InGaSe2I2 [Cm], +0.75% biaxial strain in the (010) plane; LDA (remark: without LO-TO splitting); highest optical phonon frequency at Γ 260 cm-1
Zr2AuGa [I4/mmm]; r²SCAN; formation energy from the elements -0.56 eV atom⁻¹
WC-type niobium nitride; HSE06; cell volume per atom 10.7 Å³/atom; vs lab value: volume = 10.44 Å³/atom (diffraction)
stannite Cu2HgSnTe4; r²SCAN0; computed smallest direct gap 1.090 eV